Computed values

Crystal  Space group  Case  Theory  Remark  Result  observed
AlK$_{2}$NaP$_{2}$  Ibam, #72  -  Boltzmann equation in r2SCAN  -  relative coherence contribution to the lattice thermal conductivity at 300 K (BTE, r2SCAN) 5.69 %; κ$_{L}$,max/κ$_{L}$,min at 300 K (r2SCAN, BTE) 2.33; lowest directional κ$_{L}$ at 300 K (r2SCAN, phonon BTE) 1.65 W/mK; mean ratio of phonon line width to phonon frequency at 300 K (DFT-BTE, r2SCAN) 1.85 %; r²SCAN-calculated mean κ$_{ph}$ at 300 K 2.7 W/mK  -
Co$_{4}$GeTc$_{3}$  I4/mmm, #139  -  r2SCAN, harmonic  -  r2SCAN maximum zone-center phonon frequency without the nonanalytic correction 280 cm^-1; frequency of the leading phonon instability in r²SCAN (negative, 0 if no mode is unstable) -19 cm^-1; lowest Γ-point optical phonon frequency (r2SCAN, negative if imaginary) 123 cm^-1; highest frequency in the r²SCAN phonon dispersion 294 cm^-1; r2SCAN minimum phonon frequency ω$_{min}$ over cell-doubling modes (< 0 if imaginary) -19 cm^-1  -
InSbSe  C2/m, #12  -  HSE06  -  calculated energy band gap 0.19 eV  -
zirconium tin carbide MAX phase (10$\bar{1}$1) surface  -  -  r2SCAN  -  E$_{surf}$ 1.76 J/m2  -
N$_{4}$ScTi$_{3}$  Cmmm, #65  -  r2SCAN, with independent particles  -  extinction coefficient k of the film at 193 nm 1.91; Re(ñ) of the film at 193 nm 2.34; thickness giving an optical density (OD) of 3 at a wavelength of 193 nm 54 nm  -
AgNb$_{3}$O$_{8}$  Ibam, #72  -  r2SCAN  -  ρ$_{calc}$ 6.33 g/cm^3; E$_{compound}$ − E$_{competing}$ phases 9 meV atom⁻¹; cohesive energy per atom 6.29 eV per atom  -
As$_{2}$CrTi  Pmma, #51  -  r2SCAN  -  bulk modulus K 106 GPa  -
Au$_{6}$Sr$_{2}$Zn$_{3}$  R$\bar{3}$c, #167  -  Meep, on r2SCAN  -  wire-grid polarisation extinction ratio for 365 nm light 14.8 dB; wire-grid transmittance T at λ = 365 nm 59 %  -
Mg3HgTe4  P-43m  -  r2SCAN0  -  calculated direct band gap 2.85 eV; calculated E$_{gap}$ with SO coupling 2.56 eV; ρ$_{calc}$ 4.83 g/cm^3; E$_{compound}$ − E$_{competing}$ phases 8 meV atom⁻¹  -
SrGa4Se7  Pc  (010) surface  r2SCAN+rVV10  -  E$_{surf}$ 0.49 J/m2  -
Nb3In  Pm-3n  -  r2SCAN  -  ρ$_{calc}$ 8.75 g/cm^3; cohesive energy per atom 5.48 eV per atom; electronic density of states at the Fermi level N(E$_{F}$) 1.616 per eV per atom  -
Be$_{3}$Te$_{4}$Zn  R3m, #160  temperature: 300, mass of: Te, mass: 32.1  Boltzmann equation in r2SCAN, with Te's mass set to 32.1  -  Tr(κ$_{ph}$)/3 at T = 300 K from the phonon Boltzmann equation at the r2SCAN level, with one atomic species assigned a different mass 22.74 W/mK; r2SCAN Boltzmann-transport lattice thermal conductivity κ$_{l}$ along the best-conducting direction at 300 K after mass substitution on one element 28.65 W/mK; r2SCAN BTE phonon thermal conductivity κ$_{ph}$ in the direction of poorest heat conduction at 300 K, with one element assigned a different mass 10.92 W/mK; ratio of maximum to minimum directional lattice thermal conductivity at 300 K from the Boltzmann transport equation with r2SCAN and an altered atomic mass for one element 2.62; isotopically pure average lattice thermal conductivity at 300 K (r2SCAN, BTE, one element's mass changed) 24.30 W/mK; average frequency-normalised phonon broadening at 300 K from Boltzmann transport in r2SCAN with a modified mass for one element 0.61 %  -
NbTi$_{3}$  Pmmn, #59  -  r2SCAN  -  bulk modulus K 127 GPa  -
W4Ni2C  Fd-3m  -  r2SCAN  -  ρ$_{calc}$ 16.15 g/cm^3; E$_{compound}$ − E$_{competing}$ phases 2 meV atom⁻¹; cohesive energy per atom 7.04 eV per atom; electronic density of states at the Fermi level N(E$_{F}$) 0.53 per eV per atom  -
PdSn  Pnma  -  r2SCAN  -  enthalpy of formation -0.51 eV per atom  -
Cu$_{3}$Pd$_{2}$Tb (11$\bar{2}$1) surface  P6/mmm, #191  -  r2SCAN  -  E$_{surf}$ 1.51 J/m2  -
CoLa$_{4}$Sn  C2/m, #12  -  r2SCAN  the magnetic order is undecided  maximum local moment m$_{max}$ 0.06 Bohr magnetons; saturation magnetization 0.02 T; magnitude of the spin polarisation P at the Fermi energy 4 %  -
Y5Bi4Te  I4/m  -  r2SCAN+rVV10  -  magnetic moment per atom 0.00 μ_B/atom  -
AlPSZn  R3m, #160  -  HSEsol  -  high-frequency dielectric constant 6.26; min. optical phonon freq. (Γ point) 62 cm^-1; highest zone-centre vibrational frequency including the LO shift 507 cm^-1  -
C$_{4}$Nb$_{3}$Sc  Pm$\bar{3}$m, #221  -  r2SCAN  -  v$_{F}$ (rms) 7.13 10⁵ m/s; a-axis plasma energy ħω_p 5.77 eV; plasma frequency along the b axis 5.77 eV; Drude plasma frequency for E ∥ c 5.77 eV  -
La3NiCl3  Pm-3m  -  r2SCAN+rVV10  -  magnetic moment per atom 0.00 μ_B/atom  -
Mg2Ni4C  I41/amd  -  r2SCAN, with independent particles  -  extinction coefficient k of the film at 365 nm 2.19; Re(ñ) of the film at 365 nm 2.15  -
Sb3Te2  P-3m1  -  r2SCAN+rVV10  -  magnetic moment per atom 0.00 μ_B/atom  -
CuAu-I Ga$_{0.5}$Al$_{0.5}$As  -  -  HSEsol  -  cell volume per atom 22.4 Å³/atom  -
AuSb  Fm-3m  -  r2SCAN  -  enthalpy of formation -0.02 eV per atom  -
AgGe$_{2}$Sr  Cmcm, #63  -  r2SCAN  -  ρ$_{calc}$ 6.15 g/cm^3; E$_{compound}$ − E$_{competing}$ phases 70 meV atom⁻¹; cohesive energy per atom 3.49 eV per atom; electronic density of states at the Fermi level N(E$_{F}$) 0.26 per eV per atom  -
Ge$_{2}$RhY  Cmcm, #63  -  r2SCAN  -  bulk modulus K 116 GPa  -
Pt8In2P  P4/mmm  -  r2SCAN  -  cell volume per atom 15.9 Å³/atom  -
Ho3GaS6  Cmc21  -  r2SCAN  4f levels left out  calculated energy band gap 2.49 eV  band gap = 3.03 eV (powder, optical absorption edge)
beta′-molybdenum(VI) oxide  -  -  HSE06  -  calculated energy band gap 2.83 eV  MoO3 (orthorhombic alpha-MoO3, Pnma): band gap = 3.2 eV
CrGa$_{2}$Te$_{4}$  P$\bar{3}$m1, #164  -  r2SCAN  the magnetic order is undecided  magnetic moment per atom 0.54 μ_B/atom  -
Pd7Cu  Fm-3m  -  r2SCAN  -  ρ$_{calc}$ 11.51 g/cm^3; E$_{compound}$ − E$_{competing}$ phases 0 meV atom⁻¹; cohesive energy per atom 4.10 eV per atom; electronic density of states at the Fermi level N(E$_{F}$) 1.19 per eV per atom  -